First-principles data

| crystal | space group | case | functional | volume [Å³ per atom] | experimental value |
|---|---|---|---|---|---|
| tetragonal baria | P4/nmm | - | r2SCAN+rVV10 | 20.5 | - |
| cubic tellurium | Pm-3m | - | PET-OMat-S (machine-learned potential) | 32.9 | Te (P3221): volume = 33.77 Å³/atom (diffraction) |
| orthorhombic Ca1 O6 Sr1 Ti2 | Pmm2 | +0.75% uniaxial strain along [100] | DFT-r2SCAN | 11.8 | - |
| tetragonal S1 Sn2 Te1 | P4/mmm | - | MACE-MPA-0 (machine-learned potential) | 29.1 | - |
| wurtzite CdSe | P63mc | - | Stillinger-Weber (force field) | 27.7 | volume = 28.05 Å³/atom (diffraction) |
| α-aluminum orthoarsenate | - | - | MACE-MPA-0+D3(BJ) (machine-learned potential) | 13.9 | volume = 13.66 Å³/atom (diffraction) |
| tetragonal Cu1 In2 Li1 Se4 | I-4 | - | DFT-PBEsol | 24.9 | - |
| brookite TiO2 | Pbca | - | rigid-ion Morse (force field) | 10.8 | volume = 10.72 Å³/atom (diffraction) |
| rhombohedral Li2 Nb1 O6 Os1 | R3 | -2.4% biaxial strain in the (0001) plane | SevenNet-0 (machine-learned potential) | 10.4 | - |
| hexagonal Cr1 Nb1 Si1 | P-62m | +1.6% uniaxial strain along [11-20] | TPSS | 13.9 | - |
| Ta2O5 | Pmm2 | - | DFT-r2SCAN | 12.4 | Ta2O5 (Pmmm): volume = 12.73 Å³/atom (diffraction) |
| ZrGe2SiO8 | Amm2 | - | DFT-r2SCAN | 9.9 | - |
| rhombohedral Al1 La2 O6 Y1 | R-3 | - | DFT-PBE | 13.3 | - |
| W2TiRuO8 | P2/m | +2% biaxial strain in the (001) plane | DFT-PBE | 11.3 | - |
| hexagonal Au2 La1 | P6/mmm | - | PET-OMat-S (machine-learned potential) | 24.5 | - |
| trigonal Au7 Bi3 In3 Sn2 | P3m1 | - | DFT-PBE | 25.3 | - |
| InGaN2 | P3m1 | - | DFT-PBEsol | 13.4 | - |
| ZrRuGe2Si2 | C2 | - | DFT-PBEsol | 15.1 | - |
| rhombohedral Al1 In2 N4 Sc1 | R3m | +1% biaxial strain in the (0001) plane | DFT-PBEsol | 11.3 | - |
| VSi3C4 | P3m1 | - | PET-OMat-S (machine-learned potential) | 10.8 | - |
| orthorhombic Nb1 Si4 Ti2 Zr1 | Pmm2 | at 5 GPa | DFT-PBEsol | 14.8 | - |
| trigonal Ca1 Cd2 P2 | P-3m1 | at 3 GPa | MACE-MPA-0 (machine-learned potential) | 21.9 | Ca1 Cd2 P2 (P-3m1) at ambient pressure: volume = 22.28 Å³/atom (diffraction) |
| InGaAsSb | R3m | +3.6% biaxial strain in the (0001) plane | MACE-MPA-0 (machine-learned potential) | 31.7 | - |
| δ-tungsten mononitride | P-6m2 | +3% biaxial strain in the (0001) plane | DFT-PBE | 10.7 | unstrained WN (P-6m2): volume = 10.23 Å³/atom (diffraction) |